When YZrCo₃Al in R3m is calculated with PET-OMat-S (machine-learned potential), the volume per atom is 15.2 Å³ per atom. We ran r2SCAN+D3(BJ) on In₂TeS₄ in C2/m ((001) in-plane biaxial strain of -1.5%) and found that its calculated band gap E_g is 1.21 eV. When ZrAl in Cmcm (same cell size and shape as ZrSi) is calculated with DFT-HSE06, the calculated band gap E_g is 0.00 eV. In experiments on unstrained ZrAl (Cmcm), the band gap is 0 eV (metallic, no gap). When VRuFe₄ in F4̄3m is calculated with TPSS (remark: doubtful), the magnetic moment is 1.23 Bohr magnetons per atom. When Rh₅Co in P4/mmm (6 GPa) is calculated with DFT-PBEsol, the density of states N(E) averaged over approximately E_F ± 0.4 eV is 1.341 states/eV per atom, the highest zone-center phonon frequency of the computed cell is 269.4 cm⁻¹ and the largest atomic spin magnetic moment is 1.476 μB. We ran rVV10 on InSnGaF₆ in P3 and found that its incompressibility is 22 GPa. We ran DFT-PBEsol on NaAgTe in P4/nmm and found that its Debye temperature derived from elastic moduli is 171.3 K. When PdCuAsO in P4/nmm is calculated with DFT-PBEsol, the lowest zone-center optical phonon frequency (negative if imaginary) is 29.12 cm⁻¹. We ran DFT-HSE06 on Ni₂RhAl in P4/mmm (same cell size and shape as Pt₂RhAl) and found that its calculated band gap E_g is 0.00 eV. When Cu3ZnGa2 in P4/mmm (on the lattice of Ir3ZnGa2) is calculated with SCAN, the density of states N(E) averaged over approximately E_F ± 0.2 eV is 0.230 states/eV per atom. We ran DFT-HSE06 on RbLiZrF₆ in P312 and found that its formation energy per atom is -3.56 eV per atom. When full-Heusler Ba₂AuSb ((001) in-plane biaxial strain of +3%) is calculated with TM, the strain energy E_s is 13.73 meV atom⁻¹ and the average in-plane stress (tensile positive) is 2.153 GPa. When CdLuAsS in R3m (same cell size and shape as CdInAsS) is calculated with DFT-HSE06 (remark: without LO-TO splitting), the maximum zone-center phonon frequency (no LO-TO splitting) is 305 cm⁻¹. When YSc₂ in R3̄m is calculated with DFT-r2SCAN (remark: doubtful), the phonon-limited in-plane resistivity ρ_ab at 300 K is 100.9 μΩ·cm, the ρ_c (phonon-limited, 300 K) is 113.3 μΩ·cm, the electron-phonon interaction constant lambda is 0.737 and the electron mean free path at 300 K is 1.409 nm. We ran DFT-r2SCAN on wurtzite InP (ε_[112̄0] = -1.6%, uniaxial) (remark: without LO-TO splitting) and found that its maximum zone-center phonon frequency (no LO-TO splitting) is 334 cm⁻¹. In the lab, unstrained InP (zincblende, F-43m) shows a highest zone-centre phonon of 308.2 cm⁻¹ (4.2 K, quoted from earlier work). We ran HSE06+BSE on double perovskite Sr₂AlTaO₆ in Fm3̄m (ε_[001] = -1.2%, uniaxial) and found that its binding energy of the lowest zero-momentum exciton is 0.663 eV and its refractive index n at 589 nm with electron-hole interaction is 2.115. We ran DFT-PBEsol on SrMgZn2Ge2 in P-3m1 and found that its volume per atom is 20.2 Å³ per atom. We ran PET-OMat-S (machine-learned potential) on TaW₃Mo₄ in Pmmm (remark: without LO-TO splitting) and found that its maximum zone-center phonon frequency (no LO-TO splitting) is 256 cm⁻¹. We ran r2SCAN+D3(BJ) on KScSe₂ in P3̄m1 and found that its formation energy per atom is -1.89 eV per atom. We ran DFT-r2SCAN on Ga₄AlPAs₄ in R3m ((0001) in-plane biaxial strain of -1.5%) and found that its strain energy E_s is 5.748 meV atom⁻¹ and its average in-plane stress (tensile positive) is -2.827 GPa. We ran DFT-r2SCAN on hexagonal WSi2 in P6222 (-1% uniaxial strain along [1-100]) and found that its average transverse strain is 0.193 %. We ran DFT-r2SCAN on RbKCu₂Se₂ in P3̄m1 and found that its directionally averaged hole effective mass (harmonic mean) is 0.214 m_e. We ran DFT-r2SCAN on ordered Mg₀.₄Zn₀.₆S in Imm2 and found that its low-frequency dielectric constant is 7.6. We ran TM on Sr₂TiRuO₆ in I4/m (10 GPa) and found that its magnetic moment is 0.20 Bohr magnetons per atom. When B₄PAsSb₂ in Amm2 is calculated with DFT-r2SCAN, the directionally averaged hole effective mass (harmonic mean) is 0.220 m_e. When HfTa₂Nb₃C₆ in P4/mmm is calculated with r2SCAN+D3(BJ)-ATM, the volume per atom is 11.3 Å³ per atom. We ran DFT-r2SCAN on Cs2LiAlH6 in P-3m1 and found that its average high-frequency dielectric constant is 3.159, its directionally averaged long-wavelength refractive index is 1.778 and its optical birefringence (extraordinary minus ordinary) is -0.004. We ran r2SCAN+D3(BJ) on HfSnS₄ in P3̄m1 ((0001) in-plane biaxial strain of +1%) and found that its calculated band gap E_g is 1.37 eV. We ran r2SCAN+D3(BJ) on ordered Ge₀.₅Si₀.₅C in P6̄m2 (3 GPa) and found that its volume strain ε_V is -7.938 %. When InBi in P4/nmm is calculated with DFT (LDA) (remark: without LO-TO splitting), the maximum zone-center phonon frequency (no LO-TO splitting) is 121 cm⁻¹. We ran DFT-HSE06 on BaPdP2 in Cmcm and found that its calculated band gap E_g is 0.00 eV. We ran MACE-MPA-0 (machine-learned potential) on Ba₃FeNb₂O₉ in P3̄m1 (remark: without LO-TO splitting) and found that its maximum zone-center phonon frequency (no LO-TO splitting) is 731 cm⁻¹.